Computed values

Calculations on Fe3Ge2Sb [P6/mmm] with PBE yield a volume per atom of 15.3 Å3/atom.
With r2SCAN, we obtain for Ba2PdIrO6 [Fm-3m] a volume per atom of 13.9 Å3/atom.
With r2SCAN, we obtain for TiCrB2 [Amm2] an incompressibility of 262 GPa.
With r2SCAN, we obtain for Li3MgNi4O8 [R-3m] a maximum local magnetic moment of 1.65 Bohr magnetons, a μ_0M of 0.43 T, a spin polarization ratio at the Fermi energy (absolute value) of 100 % and an E(lowest non-FM order) − E(FM) of 5 meV per magnetic atom.
Calculations on Mn2TiNbO6 [R3] with r2SCAN yield a calculated E_g of 0.00 eV.
Calculations on Li2AgAl [F-43m] with r2SCAN yield a ΔE_f of -0.23 eV per atom.
Calculations on Zn2(PO4)(OH) (zinc hydroxyphosphate) [P-1] with PBE yield a volume per atom of 11.4 Å3/atom. As measured, it has a volume of 10.82 Å³/atom (diffraction).
With r2SCAN, we obtain for Cs7Rb3Ag2Au8 [P4/mmm] (NSP calculation) a ΔE_f of -0.25 eV per atom.
Calculations on Cs2HBr [R-3m] with r2SCAN+rVV10 yield a ΔE_f of -1.14 eV per atom.
Calculations on ordered Mg0.75Zn0.25S [Pmn2_1] with DD-r2SCANH with spin-orbit coupling yield a lowest direct band-to-band transition energy minus band gap in DD-r2SCANH of 0.00 eV.
With r2SCAN, we obtain for NaRh2B2 [Fddd] a ΔE_f of -0.34 eV per atom.
With r2SCAN+rVV10, we obtain for Mn2PCl [P4mm] a volume per atom of 20.2 Å3/atom.